Crystal & Space group & Functional & Remark & Highest-frequency Γ mode without LO–TO splitting [cm^-1] & experiment \\
\hline
CdGe$_{2}$O$_{5}$ & P$\bar{1}$, #2 & DFT (r2SCAN) & without LO-TO splitting & 869 & - \\
schafarzikite (FeSb$_{2}$O$_{4}$) & - & r²SCAN+U & has imaginary modes; without LO-TO splitting & 731 & highest zone-centre phonon = 709 cm⁻¹ (polarised Raman) \\